Simulation summary

hybrid DFT (HSE06) gives a thin film exposing the (100) face of Sc2Pt5Zn (thickness ≈ 8 Å, indices referred to the ordered cell, Rh substituted for the outermost Pt) a density of states within about 0.2 eV of the Fermi level of 0.288 states/eV per atom.
DFT (r2SCAN) gives the orthorhombic ordered PbS0.4Se0.6(100) surface (Immm, #71) (8.5 Å thick layer) a surface energy of 0.27 J/m².
PBEsol+D3 gives Mg_In in monoclinic InAl5As6 (C2, #5) (substituted fraction x = 1/4) (remark: doubtful: it includes the strain energy of another functional's geometry) a substitution energy of 0.16 eV.
HSE03 gives SnNb2O6 (C2/c) a calculated smallest direct gap of 2.611 eV.
DFT (r2SCAN) gives In3Au6Bi2Sb (Cm) an energy of mixing from InAu2Sb and InAu2Bi in the R3m structure of 1.199 meV/atom.
r2SCAN+rVV10 gives Sc3Te2Se2 (C2/m) an energy of formation of -1.72 eV per atom.
DFT (PBEsol) predicts that the tetragonal Fe4Al3Si(110) surface (P4/mmm, #123) (4.0 Å thick layer) has a work function of 4.55 eV.
r2SCAN+SOC gives tetragonal TaRuCu2 (I4/mmm, #139) an energy of formation of -0.12 eV per atom.
mBEEF predicts that orthorhombic Sc2ZrO (Cmmm, #65) has a calculated band gap of 0.00 eV.
MVS predicts that Si substituting for As in Y4AsSb3 (Cmmm) (1 in 4) has a density of states within about 0.4 eV of the Fermi level of 0.153 states/eV per atom.
DFT (r2SCAN) predicts that the (110) surface of CdBiS2Cl (C2/m) (11.3 Å film) has an ionization potential of 6.28 eV.
DFT (LDA) predicts that O_i^0 in orthorhombic Ta4NbMo3 (Pmmm, #47) (vs. pure elements, 32 atoms/cell) (remark: doubtful: it includes the strain energy of another functional's geometry) has a defect formation energy of -3.63 eV.
r2SCAN+D3(BJ) gives the tetragonal Sr2TiO3F2(100) surface (P4/nmm, #129) (5.6 Å thick layer) a calculated band gap of 3.39 eV. Experimentally, bulk Sr2TiO3F2 (P4/nmm) has a band gap of 3.36 eV (powder, 295 K, diffuse reflectance).
PBEsol+DMFT predicts that the tetragonal Co3PtNi2(001) surface (I4_1/amd, #141) (10.5 Å thick layer) has a largest lasting moment of a d shell in the paramagnet of 1.752 μB and a largest instantaneous moment of a d shell of 1.924 μB.
vdW-DF2 predicts that Bi_Sb in tetragonal Hf2Sb (I4/mmm, #139) (substituted fraction x = 1/16) (remark: doubtful: it includes the strain energy of another functional's geometry) has a substitution energy of 0.74 eV.
optPBE-vdW gives Pt_Mn in monoclinic Ca2MnSbO6 (P2_1/m, #11) (substituted fraction x = 1/4) (remark: not the ground state) a net spin moment of the cell of 13 μB and a largest spin moment on one atom of 3.860 μB.
DFT (r2SCAN) gives the cubic NaCrF6(001) surface (Fm-3m, #225) (4.1 Å thick layer) a calculated band gap of 0.69 eV.
r2SCAN+rVV10 gives Ag_Rh in cubic FeRh2In (Fm-3m, #225) (substituted fraction x = 1/16) (remark: doubtful: it includes the strain energy of another functional's geometry) a substitution energy of 1.42 eV.
hybrid DFT (HSE06) predicts that the (100) surface of CaCoSb2 (P4/nmm) (8.5 Å film) has a density of states within about 0.2 eV of the Fermi level of 0.250 states/eV per atom, a spin polarisation near the Fermi level of 10.08 % and a largest spin moment on one atom of 2.000 μB.
DFT (r2SCAN) gives tetragonal Cr5B2Ge (I4/mcm, #140) a lattice constant a of 5.590 Å and a lattice constant c of 10.49 Å.
r2SCAN-L gives Mg substituting for Ti (site 2 of 3) in Ti4Mo3Al9 (P4/mmm) (1 in 8) (remark: doubtful: it includes the strain energy of another functional's geometry) a substitution energy of 0.90 eV.
hybrid DFT (HSE06) predicts that Ge_Mo in WC-type MoC (substituted fraction x = 1/18) has a substitution energy of 5.40 eV.
DFT (PBEsol) predicts that the orthorhombic CaPtGa2(010) surface (Cmcm, #63) (10.1 Å thick layer) has a surface energy of 0.89 J/m².
DFT (r2SCAN) gives As_Se (next to 6 Sn) in trigonal SrSn2Se3 (P-3m1, #164) (substituted fraction x = 1/12) (remark: doubtful: the moment doesn't fit the electron count, so bands are partly filled on this k-mesh) a net spin moment of the cell of 0.645 μB and a largest spin moment on one atom of 0.070 μB.